Simulation summary

With PBEsol, we obtain for trigonal MgCd5Se3Te3 (P3m1) (+0.5% uniaxial strain along [0001]) a theoretical direct band gap of 0.276 eV.
Calculations on rhombohedral GaAlNP (R3m) with PBEsol yield an electronic DOS in a window of about ±0.2 eV centered on the Fermi energy of 0.164 states/eV per atom and a Fermi-surface average of vF of 4.888 10⁵ m/s.
Calculations on alpha-Sr2VO4 (I4/mmm) with vdW-DF-cx yield an electronic DOS in a window of about ±0.2 eV centered on the Fermi energy of 0.319 states/eV per atom, a near-EF spin polarization of 83.10 % and a maximum local spin moment of 0.744 μB.
With LDA, we obtain for an atomically thin sheet of In2Te3 (+2.25% biaxial strain in its plane) (remark: doubtful) an electronic DOS in a window of about ±0.2 eV centered on the Fermi energy of 0.447 states/eV per atom.
With PBE+D3(BJ), we obtain for orthorhombic ordered W0.75Mo0.25S2 (Pmm2) (-3.6% biaxial strain in the (010) plane) a mean atomic volume of 16.3 Å^3/atom.
With r²SCAN, we obtain for Th2N2BrCl (P21/m) a mean atomic volume of 20.6 Å^3/atom.
Calculations on an atomically thin sheet of PtSSe (+1.6% biaxial strain in its plane) with PBEsol (remark: doubtful) yield an electron affinity (EA) of 4.21 eV.
Calculations on SrAl2ZrO6 (I-42m) (at 2.5 GPa) with LDA yield a hole effective mass (harmonic mean over directions) of 0.974 m_e.
Calculations on rhombohedral La2PbSnO6 (R-3) with PBE yield an average electron effective mass of 1.10 m_e.
With MACE-MPA-0 (machine-learned potential), we obtain for rhombohedral ordered Rb0.5Li0.5BiO3 (R3) a polycrystalline shear modulus in the Voigt-Reuss-Hill approximation of 38.65 GPa, a VRH-averaged elastic modulus E of 94.94 GPa, a C11 of 113.2 GPa, a C12 of 34.07 GPa, a C13 of 29.66 GPa and a C33 of 110.9 GPa.
With optB88-vdW, we obtain for hexagonal W3ZrS4Se4 (P-6m2) (+2.4% biaxial strain in the (0001) plane, other dimensions held) a theoretical electronic band gap of 0.00 eV.
With AM05, we obtain for rhombohedral LaY (R3m) an electronic DOS in a window of about ±0.2 eV centered on the Fermi energy of 1.559 states/eV per atom.
With LDA, we obtain for B1 YbTe a mean atomic volume of 28.0 Å^3/atom. Experimentally, it has a volume of 32.31 Å³/atom (diffraction).
With MS2, we obtain for Ta2Ag (I4/mcm) (on the lattice of Ta2Ni) an electronic DOS in a window of about ±0.2 eV centered on the Fermi energy of 0.612 states/eV per atom.
With Stillinger-Weber (force field), we obtain for rhombohedral ordered Zn0.75Hg0.25Te (R3m) a mean atomic volume of 29.6 Å^3/atom.
Calculations on hexagonal Fe2Si (P63/mmc) with PBEsol yield a mean atomic volume of 10.8 Å^3/atom.
With PBE, we obtain for SnGe (I-4m2) an electronic DOS in a window of about ±0.2 eV centered on the Fermi energy of 0.428 states/eV per atom and a Fermi-surface average of vF of 12.52 10⁵ m/s.
With AM05, we obtain for δ-TaN (Fm-3m) an electronic DOS in a window of about ±0.2 eV centered on the Fermi energy of 0.407 states/eV per atom.
Calculations on tetragonal PbAl2ZrO6 (P4/mmm) with PW91 yield a mean atomic volume of 10.5 Å^3/atom.
Calculations on orthorhombic ordered Ba0.5Sr0.5HfO3 (Amm2) with PW91 (remark: doubtful: it includes the strain energy of another functional's geometry) yield a formation energy per atom of -3.51 eV atom⁻¹.
With PBE, we obtain for trigonal ordered In0.125Al0.875N (P3m1) (on the lattice of GaAl7N8) a theoretical direct band gap of 1.465 eV.
Calculations on cubic CeSn3 (Pm-3m) with PET-OMat-S (machine-learned potential) yield a mean atomic volume of 26.3 Å^3/atom. Measurements on it find a volume of 26.14 Å³/atom (diffraction).
Calculations on L21 MnFe2Al with r²SCAN (remark: not the ground state) yield a magnetization M of 1.53 Bohr magnetons per atom. In the lab, it shows a saturation moment per atom of 0.3425 μB (2 K, spontaneous magnetization).
With rev-vdW-DF2, we obtain for 1T-CrSe2 (-1.5% biaxial strain in the (0001) plane) a mean atomic volume of 19.5 Å^3/atom.
With MACE-MPA-0 (machine-learned potential), we obtain for tetragonal ordered Hf0.6Zr0.4N (I4/mmm) (+6.75% shear strain between [100] and [001]) a strain energy Es of 17.91 meV per atom and a shear stress of 7.294 GPa.
With r²SCAN, we obtain for trigonal ordered W0.375Mo0.625N (P3m1) (+2.4% uniaxial strain along [0001]) a strain averaged over the two transverse directions of -0.527 %.
With PBEsol, we obtain for rhombohedral InGa2P3 (R3) (remark: doubtful: it includes the strain energy of another functional's geometry) a formation energy per atom of -0.30 eV atom⁻¹.
With SevenNet-l3i5 (machine-learned potential), we obtain for orthorhombic ZrGe2SiO8 (Pmmm) a formation energy per atom of -2.12 eV atom⁻¹.
Calculations on RbMg2AsSe (I-4m2) (-1.5% biaxial strain in the (001) plane) with PBE+D3(BJ) yield a mean atomic volume of 30.9 Å^3/atom.
Calculations on YScNb2O8 (P1) (-1% uniaxial strain along [010]) with RPBE yield a theoretical direct band gap of 2.989 eV.
Calculations on SnSi3O8 (P2/m) (+5.4% shear strain between [010] and [100]) with PBEsol yield a ⟨dNN⟩ of 1.800 angstrom, a minimum distance from Sn to its nearest neighbors of 1.972 angstrom and a first-shell Sn bond distance (max.) of 2.079 angstrom.
With PBE, we obtain for monoclinic YNbO4 (P21/c) a mean atomic volume of 13.3 Å^3/atom. When YNbO4 (C2/c) is measured, the volume is 12.36 Å³/atom (diffraction).